DFT results

| Formula | Symmetry | System | Functional | Result | expt. |
|---|---|---|---|---|---|
| copper zinc tin sulfide | I-42m | - | DFT-r2SCAN | lowest optical phonon at the zone centre (negative if imaginary) 75.28 cm⁻¹; mean lattice thermal conductivity at 300 K 9.809 W/(m K); lattice thermal conductivity across the c axis at 300 K 10.05 W/(m K); lattice thermal conductivity along the c axis at 300 K 9.331 W/(m K); mean lattice thermal conductivity at 300 K with a single isotope of each element 9.937 W/(m K) | thermal conductivity 3 W/(m K) (300 K, measured total conductivity of a poor electrical conductor) |
| AlPSiS | P3m1 | - | rev-vdW-DF2 | lowest optical phonon at the zone centre (negative if imaginary) 93.04 cm⁻¹ | - |
| Ti2ZrVGe2 | P-4m2 | -1% biaxial strain in the (001) plane | DFT-r2SCAN | lowest optical phonon at the zone centre (negative if imaginary) 114.0 cm⁻¹ | - |
| ScIn3GaN5 | R3m | under biaxial strain of -2.25% in the (0001) plane, other dimensions fixed | PET-MAD-S 1.6+D3(BJ) (machine-learned potential) | lowest optical phonon at the zone centre (negative if imaginary) 47.25 cm⁻¹ | - |
| MgY2Rh2 | Immm | under 1.5 GPa pressure | DFT-r2SCAN | lowest optical phonon at the zone centre (negative if imaginary) 106.0 cm⁻¹ | - |
| Rb2NaCdF6 | Fm-3m | - | PET-MAD-S 1.6 (machine-learned potential) | lowest optical phonon at the zone centre (negative if imaginary) 41.58 cm⁻¹ | - |
| YbNi2Si2 | I4/mmm | (100) biaxial strain, ε = -1.5% | MACE-MPA-0 (machine-learned potential) | lowest optical phonon at the zone centre (negative if imaginary) 135.0 cm⁻¹ | - |
| HfTi2Ga | Pmmm | - | DFT-HSE06 | lowest optical phonon at the zone centre (negative if imaginary) 123.3 cm⁻¹ | - |